Computed values

Formula, Space group, Case, Method, Result, measured
cubic ordered Ba0.5Sr0.5TiO3, Fm-3m, -, DFT (r2SCAN), a-axis length 7.915 Å; density 5.582 g cm⁻³; average nearest-neighbor distance 2.143 Å; shortest bond length from Ba to its first coordination sphere 2.798 Å; longest Ba bond length in the first coordination shell 2.798 Å, -
LiZrPt2, Fm-3m, at 6 GPa, DFT (PBEsol), a-axis length 6.268 Å; density 13.17 g cm⁻³; average nearest-neighbor distance 2.714 Å; shortest bond length from Zr to its first coordination sphere 2.714 Å; longest Zr bond length in the first coordination shell 2.714 Å; volume change -3.511 %, -
tetragonal NaLaZr2O6, I-42m, -, DFT (PBE), a-axis length 5.726 Å; unit-cell edge length c 8.368 Å; density 5.330 g cm⁻³; average nearest-neighbor distance 2.190 Å; shortest bond length from Na to its first coordination sphere 2.681 Å; longest Na bond length in the first coordination shell 2.863 Å, -
rhombohedral TaNbCN, R3m, "biaxial ε∥ = +2%, (0001) plane", DFT (PBEsol), a-axis length 3.188 Å; unit-cell edge length c 15.13 Å; density 11.22 g cm⁻³; average nearest-neighbor distance 2.198 Å; shortest bond length from Ta to its first coordination sphere 2.173 Å; longest Ta bond length in the first coordination shell 2.261 Å, -
CuPt-type In0.5Al0.5P, -, +1.5% strain applied along the [11-20] axis, DFT (PBE), a-axis length 4.049 Å; unit-cell edge length c 19.83 Å; density 3.571 g cm⁻³; average nearest-neighbor distance 2.429 Å; shortest bond length from In to its first coordination sphere 2.530 Å; longest In bond length in the first coordination shell 2.582 Å, -
orthorhombic WIrO4, Cmmm, -2.4% strain applied along the [010] axis, DFT (LDA), a-axis length 6.444 Å; b-axis lattice constant 6.469 Å; unit-cell edge length c 3.048 Å; density 11.50 g cm⁻³; average nearest-neighbor distance 1.941 Å; shortest bond length from Ir to its first coordination sphere 1.958 Å, -
hexagonal ordered Hf0.25Zr0.75N, P-6m2, -, DFT (PBEsol), a-axis length 3.154 Å; unit-cell edge length c 10.85 Å; density 9.027 g cm⁻³; average nearest-neighbor distance 2.265 Å, -
orthorhombic ordered NbW0.5Mo0.5, Cmm2, -, DFT (PBE), a-axis length 3.227 Å; b-axis lattice constant 4.583 Å; unit-cell edge length c 9.148 Å; density 11.43 g cm⁻³; average nearest-neighbor distance 2.750 Å; shortest bond length from Mo to its first coordination sphere 2.706 Å, -
tetragonal ordered Sn0.5Ge0.5Se0.75Te0.25, P4/mmm, at p = 2 GPa, DFT (r2SCAN), a-axis length 5.845 Å; unit-cell edge length c 5.902 Å; density 6.154 g cm⁻³; average nearest-neighbor distance 2.923 Å; shortest bond length from Se to its first coordination sphere 2.923 Å; longest Se bond length in the first coordination shell 2.951 Å, -
hexagonal Y3Ni13C2, P6/mmm, -, DFT (PBE), a-axis length 4.961 Å; unit-cell edge length c 10.70 Å, -
rhombohedral Si5C3Ge2, R3m, "biaxial ε∥ = +3%, (0001) plane", DFT (PBE), a-axis length 3.385 Å; unit-cell edge length c 43.57 Å; density 3.706 g cm⁻³; average nearest-neighbor distance 2.007 Å; shortest bond length from C to its first coordination sphere 1.899 Å; longest C bond length in the first coordination shell 2.033 Å, -
tetragonal Sr2CuO2Br2, I4/mmm, +0.75% strain applied along the [001] axis, r2SCAN+D3(BJ), a-axis length 3.970 Å; unit-cell edge length c 17.39 Å; density 5.220 g cm⁻³; average nearest-neighbor distance 2.474 Å; shortest bond length from Br to its first coordination sphere 3.083 Å; longest Br bond length in the first coordination shell 3.139 Å, "unstrained Sr2CuO2Br2 (I4/mmm): a = 3.991, c = 17.136 Å (diffraction)"
orthorhombic FeRhPtAl, Pmmm, +2% strain applied along the [010] axis, DFT (PBEsol), a-axis length 3.346 Å; b-axis lattice constant 4.075 Å; unit-cell edge length c 3.984 Å; density 11.64 g cm⁻³; average nearest-neighbor distance 2.601 Å; shortest bond length from Pt to its first coordination sphere 2.601 Å, -
MoCrGe2S2, P2/m, -, DFT (PBEsol), a-axis length 6.044 Å; b-axis lattice constant 2.820 Å; unit-cell edge length c 6.094 Å; density 5.774 g cm⁻³; average nearest-neighbor distance 2.359 Å; conventional unit-cell parameter β 98.30 °, -
Li2FeAs2O7, P-1, -, PBE+U, a-axis length 5.402 Å; b-axis lattice constant 7.600 Å; unit-cell edge length c 8.721 Å, -
tetragonal sodium bismuth sulfide, I41/amd, -, DFT (PBEsol), a-axis length 5.621 Å; unit-cell edge length c 11.62 Å; density 5.357 g cm⁻³; average nearest-neighbor distance 2.799 Å; shortest bond length from Bi to its first coordination sphere 2.795 Å; longest Bi bond length in the first coordination shell 2.813 Å, -
monoclinic NaCrF4, P21/c, -, PBE+U, a-axis length 8.027 Å; b-axis lattice constant 5.411 Å; unit-cell edge length c 7.553 Å; conventional unit-cell parameter β 101.6 °, "a = 7.862, b = 5.328, c = 7.406 Å (crystal structure determination, on the paper's own axes)"
orthorhombic Ga3Al3P5As, Pmm2, -, DFT (PBE), a-axis length 3.924 Å; b-axis lattice constant 11.77 Å; unit-cell edge length c 5.532 Å; density 3.378 g cm⁻³; average nearest-neighbor distance 2.390 Å; shortest bond length from Al to its first coordination sphere 2.375 Å, -
cubic InWO3, Pm-3m, -, DFT (PBEsol), a-axis length 3.961 Å; density 9.260 g cm⁻³; average nearest-neighbor distance 2.145 Å; shortest bond length from In to its first coordination sphere 2.801 Å; longest In bond length in the first coordination shell 2.801 Å, -
orthorhombic Nd3Mn9Sn3Ge2, Amm2, -, DFT (PBE), a-axis length 3.913 Å; b-axis lattice constant 17.06 Å; unit-cell edge length c 9.715 Å, -
orthorhombic ordered Mg0.25Zn0.75O, Amm2, -, DFT (PBE), a-axis length 3.295 Å; b-axis lattice constant 7.928 Å; unit-cell edge length c 7.903 Å; density 4.576 g cm⁻³; average nearest-neighbor distance 1.970 Å; shortest bond length from O to its first coordination sphere 1.962 Å, -
rhombohedral ordered Ga1.5Al0.5O3, R3, +1.2% strain applied along the [11-20] axis, DFT (PBEsol), a-axis length 4.947 Å; unit-cell edge length c 13.31 Å; density 5.819 g cm⁻³; average nearest-neighbor distance 1.908 Å; shortest bond length from O to its first coordination sphere 1.880 Å; longest O bond length in the first coordination shell 2.116 Å, -
rhombohedral Hg2AsI, R3m, "biaxial ε∥ = -1.6%, (0001) plane", DFT (PBEsol), a-axis length 4.429 Å; unit-cell edge length c 23.08 Å; density 7.663 g cm⁻³; average nearest-neighbor distance 2.662 Å; shortest bond length from As to its first coordination sphere 2.532 Å; longest As bond length in the first coordination shell 2.561 Å, -
triclinic Mn3Fe2O6, P1, -, PBE+U, a-axis length 5.234 Å; b-axis lattice constant 6.028 Å; unit-cell edge length c 8.221 Å, -
cubic TiMoMn2, Fm-3m, -, DFT (PBE), a-axis length 5.950 Å; density 8.001 g cm⁻³; average nearest-neighbor distance 2.576 Å, -
orthorhombic ordered Hf0.5Ti0.5NiSn, Pmn21, "biaxial ε∥ = +3%, (100) plane", DFT (PBE), a-axis length 4.182 Å; b-axis lattice constant 8.789 Å; unit-cell edge length c 6.230 Å; density 8.429 g cm⁻³; average nearest-neighbor distance 2.611 Å; shortest bond length from Hf to its first coordination sphere 2.619 Å, -
orthorhombic Nb2RuIrO8, Cmmm, -1.5% strain applied along the [010] axis, DFT (PBE), a-axis length 6.577 Å; b-axis lattice constant 6.573 Å; unit-cell edge length c 6.304 Å; density 7.398 g cm⁻³; average nearest-neighbor distance 2.010 Å; shortest bond length from O to its first coordination sphere 2.005 Å, -
hexagonal ZrMoN2, P-6m2, -, DFT (PBE), a-axis length 3.007 Å; unit-cell edge length c 5.640 Å; density 8.092 g cm⁻³; average nearest-neighbor distance 2.200 Å, -
orthorhombic SiAsCl, Ima2, at p = 1 GPa, PBE+D3(BJ), a-axis length 5.679 Å; b-axis lattice constant 9.219 Å; unit-cell edge length c 5.703 Å; density 3.080 g cm⁻³; average nearest-neighbor distance 2.292 Å, -
HfZr2O6, Immm, at 12 GPa, DFT (PBEsol), a-axis length 3.522 Å; b-axis lattice constant 4.981 Å; unit-cell edge length c 10.57 Å; density 8.187 g cm⁻³; average nearest-neighbor distance 2.150 Å; shortest bond length from O to its first coordination sphere 2.145 Å, -
Hg2AsF, R3m, at 10 GPa, DFT (PBEsol), a-axis length 4.623 Å; unit-cell edge length c 10.54 Å; density 12.64 g cm⁻³; average nearest-neighbor distance 2.590 Å; mean distance between the Hg site and its first-shell neighbors 2.835 Å, -
trigonal tellurium, -, "biaxial ε∥ = -0.5%, (0001) plane", DFT (PBE), a-axis length 4.492 Å; unit-cell edge length c 5.974 Å; density 6.088 g cm⁻³; average nearest-neighbor distance 2.895 Å; shortest bond length from Te to its first coordination sphere 2.895 Å; longest Te bond length in the first coordination shell 2.895 Å, "unstrained Te (hexagonal, P3121): a = 4.457, c = 5.927 Å; unstrained Te (hexagonal-rhombohedral, P3121): density = 6.24 g/cm³ (293 K)"